First-principles data

PBE+D3(BJ) predicts that Al2NP (P-6m2) (remark: without LO-TO splitting) has a highest-frequency Γ mode without LO–TO splitting of 742 cm^-1.
r2SCAN+D4 predicts that sulfur (P3121) ((11-20) in-plane biaxial strain of +1.6%) has an elastic strain energy of 2.819 meV atom⁻¹ and an average of the two in-plane principal stresses (tension taken as positive) of 1.107 GPa.
DFT (PBE) gives Ba2LaTaO6 (R-3) (+4.5% biaxial strain in the (0001) plane) a lowest zone-center optical phonon frequency (negative if imaginary) of 63.45 cm^-1.
PET-MAD-S 1.6 (machine-learned potential) predicts that BiAuPdSn (P3m1) (remark: without LO-TO splitting) has a highest-frequency Γ mode without LO–TO splitting of 174 cm^-1.
DFT-LDA predicts that a two-dimensional crystal of BiSbTe3 (-1.5% in-plane uniaxial strain perpendicular to the shortest lattice vector) has an ionization potential of 4.52 eV.
HSE06@PBE gives Ga2SeS (P-6m2) ((0001) in-plane biaxial strain of -3.6%) a calculated band gap Eg of 2.40 eV.
PET-MAD-S 1.6 (machine-learned potential) gives CdZnSe2 (P63mc) (on the lattice of HgZnSe2) a lowest zone-center optical phonon frequency (negative if imaginary) of 31.45 cm^-1.
r2SCAN meta-GGA gives Mn3TlO4 (Fm-3m) a calculated band gap on the k-point mesh, which may exceed the true gap (0 if below 0.1 eV) of 0.00 eV.
DFT (PBEsol) predicts that tetragonal hafnium oxide ((110) in-plane biaxial strain of +1%) has a lattice strain Δd/d0 of the (110) planes of -0.404 %.
DFT (PBE) gives CrVO3 (R32) ((0001) in-plane biaxial strain of -1%) a lattice strain Δd/d0 of the (0001) planes of 1.004 %.
DFT (PBE) gives SnHfSi2O8 (P3m1) a me* of 1.01 m_0.
MACE-MPA-0 (machine-learned potential) predicts that beta′-AgZn (Pm-3m) (+2.25% uniaxial strain along [110]) has an atomic volume of 16.2 Å^3/atom. As measured, unstrained AgZn (Pm-3m) has a volume of 15.72 Å³/atom (diffraction).
PBE+D3(BJ) gives Mo2SSe3 (P-3m1) (+1.6% biaxial strain parallel to (0001), zero out-of-plane strain) an elastic strain energy of 6.706 meV atom⁻¹ and an average of the two in-plane principal stresses (tension taken as positive) of 3.594 GPa.
DFT-LDA predicts that a two-dimensional crystal of Al4TeSe2S (+1.5% in-plane biaxial strain) (remark: without LO-TO splitting) has a highest-frequency Γ mode without LO–TO splitting of 455 cm^-1.
PBE0 gives potassium hexabromoselenate (Fm-3m) (+1% [110] uniaxial strain) a calculated direct gap Eg,dir of 3.428 eV.
DFT (PBEsol) gives a two-dimensional crystal of lead selenide (lattice fixed to that of SnSe) a mean nearest-neighbour distance of 2.809 Å, a thickness between the outermost atoms of 2.842 Å and an average Pb-site bond length (5 nearest neighbors) of 2.953 Å.
DFT (PBE) predicts that GeSi13 (R3m) ((0001) in-plane biaxial strain of +2%) has an atomic volume of 21.3 Å^3/atom.
PBE+D3(BJ) predicts that Sn2S3Se (P3m1) has a formation energy from the elements of -0.48 eV per atom.
HSE06 hybrid DFT predicts that a two-dimensional crystal of CrNbSe4 (+2.4% in-plane biaxial strain) (remark: doubtful: the run may have ended in a false, metastable or unconverged electronic or spin state) has a highest spin moment of any atom of 3.043 μB.
DFT-LDA gives Hf2SSe3 (P3m1) ((0001) in-plane biaxial strain of +2%) a calculated band gap Eg of 0.40 eV. In experiments on unstrained Hf2SSe3 (alloy, P-3m1), the band gap is 1.35 eV (300 K, optical absorption edge).
r2SCAN+rVV10 predicts that Pt2SSe3 (P-1) has a N(E) within ~0.4 eV of EF of 0.178 states/eV per atom.
DFT (PBE) predicts that BaHfH6 (R-3m) (P = 3 GPa) has a relative change in volume ΔV/V0 of -3.432 %.
PET-OMAD-S+D3(BJ) (machine-learned potential) predicts that ScGaN2 (P3m1) has an atomic volume of 12.5 Å^3/atom.
SevenNet-l3i5 (machine-learned potential) predicts that GaVC2 (P3m1) (+3% [0001] uniaxial strain) has an atomic volume of 11.9 Å^3/atom.